CaSb2V (No. 160)
functional: DFT-PBEsol
remark: doubtful: it relaxed to a cell whose proportions differ from the given one's by over 8%
volume: 24.9 Å³ per atom

hydrogen (No. 194)
functional: r2SCAN+D3(BJ)
remark: doubtful: two programs disagree under rVV10
volume: 13.6 Å³ per atom

Fe2MnNi (No. 166)
functional: HSE03
volume: 13.2 Å³ per atom

AlAs4GaMgSn (No. 82)
functional: MACE-MPA-0 (machine-learned potential)
volume: 26.0 Å³ per atom

HfTaMo2 (Fm-3m)
functional: DFT-r2SCAN
volume: 17.3 Å³ per atom

Se2SnTe2Zr (No. 12)
functional: MS0
volume: 29.0 Å³ per atom

PbZnTe2 (P3m1)
functional: r2SCAN+rVV10
volume: 34.3 Å³ per atom

AuCd-type NbPt, -1.6% uniaxial strain parallel to [001]
functional: DFT-r2SCAN
volume: 16.1 Å³ per atom

MgSiSe3 (R-3)
functional: MS-PBEl
volume: 21.5 Å³ per atom

AsClSe (No. 12), pressure: 2 GPa
functional: rVV10
volume: 23.9 Å³ per atom

Ga6P3As2Sb (P-4m2)
functional: GFN1-xTB (tight binding)
volume: 23.9 Å³ per atom

HP-bismuth oxide, +1.6% biaxial strain parallel to (10-10)
functional: DFT-HSE06
volume: 16.8 Å³ per atom
observed: unstrained Bi2O3 (P-421c): volume 16.88 Å³/atom (diffraction)

Ir2Pb3Sn (No. 224)
functional: GAM
volume: 25.5 Å³ per atom

iridium oxide (No. 136), -3.6% biaxial strain parallel to (110)
functional: DFT-r2SCAN
volume: 10.1 Å³ per atom
observed: unstrained IrO2 (P42/mnm): volume 10.68 Å³/atom (diffraction)

Rb2TlInO4 (P2/m), -1% biaxial strain in the (010) plane
functional: DFT-r2SCAN
volume: 16.0 Å³ per atom

CHf3N3Zr (No. 221), +1.6% biaxial strain parallel to (110)
functional: DFT-PBEsol
volume: 12.0 Å³ per atom

BiCu2O4Y (No. 164), superlattice period 1 + 1
functional: DFT-HSE06
volume: 16.2 Å³ per atom

CuAuIn2S4 (I-4)
functional: DFT-r2SCAN
volume: 22.6 Å³ per atom

AsPdSc (No. 216)
functional: SCAN
volume: 18.7 Å³ per atom

ordered Zr0.5Ti0.5Ni3 (No. 65)
functional: DFT (LDA)
volume: 11.6 Å³ per atom

O6PbSnTi2 (No. 38)
functional: DFT-PBEsol
volume: 13.1 Å³ per atom

Ge2NbSi2Ti3 (No. 47)
functional: DFT-r2SCAN
volume: 15.6 Å³ per atom

delafossite CuLaO2 (No. 166), +1% uniaxial strain parallel to [11-20]
functional: DFT-PBEsol
volume: 17.8 Å³ per atom
observed: unstrained CuLaO2 (R-3m): volume 18.10 Å³/atom (diffraction)

SrO3 (Aea2), at 15 GPa
functional: DFT-r2SCAN
volume: 12.1 Å³ per atom